[rev-vdW-DF2] Mg2Hg2Te3I2 [I-4m2]: net magnetic moment μ = 0.00 μB/atom
[DFT (r2SCAN)] Rb₁₀Pt₉S₁₄ [P6₃/mmc]: net magnetic moment μ = 0.00 μB/atom
[DFT (r2SCAN)] Nb3Si2B2 [Immm]: net magnetic moment μ = 0.00 μB/atom
[DFT (r2SCAN)] GePS [Pnna]: net magnetic moment μ = 0.00 μB/atom
[DFT (r2SCAN)] Re₂BeB₃ [P3m1]: net magnetic moment μ = 0.00 μB/atom
[PBE0] pyrochlore yttrium hafnate [Fd-3m]: net magnetic moment μ = 0.00 μB/atom
[vdW-DF-cx] ordered Zr₀.₅Ti₀.₅S₃ [Pm]: net magnetic moment μ = 0.00 μB/atom
[r2SCAN+rVV10] GeMo₂O₆ [P4₂/mnm]: net magnetic moment μ = 0.00 μB/atom
[r2SCAN+U] W5MoO12 [P212121]: net magnetic moment μ = 0.00 μB/atom
[hybrid DFT (HSE06)] CuHgAlTe₃ [P222₁]: net magnetic moment μ = 0.00 μB/atom
[r2SCAN+rVV10] In₄Te₂S [Pnnm]: net magnetic moment μ = 0.00 μB/atom
[DFT (r2SCAN)] delafossite silver indium oxide [R-3m]: net magnetic moment μ = 0.00 μB/atom
[r2SCAN+rVV10] RhTa₉O₂₄ [P1]: net magnetic moment μ = 0.00 μB/atom
[DFT (r2SCAN)] D019 Fe₃Sn [P6₃/mmc]: net magnetic moment μ = 2.00 μB/atom [experimental value: saturation moment per atom 1.7 μB (single crystal, 2 K, SQUID magnetometry)]
[DFT (r2SCAN)] Ba₂SrFeMo₂O₉ [P4mm]: net magnetic moment μ = 0.00 μB/atom
[r2SCAN+rVV10] Hg₂GeSe₄ [I-42m]: net magnetic moment μ = 0.00 μB/atom
[DFT (r2SCAN)] Fe₂GeN₃ [Cmc2₁]: net magnetic moment μ = 0.00 μB/atom
[hybrid DFT (HSE06)] Cu₃Hg₂Ga₃Si₄Te₁₆ [P-4]: net magnetic moment μ = 0.00 μB/atom
[DFT (r2SCAN)] 4H-barium ruthenium trioxide [P6₃/mmc]: net magnetic moment μ = 0.00 μB/atom [experimental value: BaRuO3 (3C cubic perovskite, Pm-3m): saturation moment per atom 0.16 μB]
[DFT (r2SCAN)] CrRu₅B₁₂ [P-6m2]: net magnetic moment μ = 0.00 μB/atom
[DFT (r2SCAN)] ordered MnGe₀.₂₅Si₀.₇₅ [R3]: net magnetic moment μ = 1.03 μB/atom
[DFT (r2SCAN)] Cu₄ZnFeGe₂S₈ [Amm2]: net magnetic moment μ = 0.00 μB/atom
[DFT (r2SCAN)] berlinite (aluminum orthophosphate) [P3₁21]: net magnetic moment μ = 0.00 μB/atom
[DFT (r2SCAN)] Dy4MgRu [F-43m] (remark: 4f moments left out): net magnetic moment μ = 0.00 μB/atom
[r2SCAN+rVV10] Li₂BiSbSe₄ [C2]: net magnetic moment μ = 0.00 μB/atom
[DFT (r2SCAN)] Be₃Sn₂P₄Se [F222]: net magnetic moment μ = 0.00 μB/atom
[DFT (r2SCAN)] MnPtAs [F-43m]: net magnetic moment μ = 1.37 μB/atom
[r2SCAN+U] Al₂CrTi₂O₈ [Pc] (remark: the magnetic order is undecided): net magnetic moment μ = 0.15 μB/atom
[DFT (r2SCAN)] SrAl₃Si [I4mm]: net magnetic moment μ = 0.00 μB/atom
[DFT-PBEsol] TcRu₂RhB₄ [P-6m2]: net magnetic moment μ = 0.00 μB/atom
[DFT (r2SCAN)] Mn₂TiGe [Fm-3m]: net magnetic moment μ = 1.20 μB/atom
[DFT (r2SCAN)] LiHf3N4 [I4/mmm]: net magnetic moment μ = 0.00 μB/atom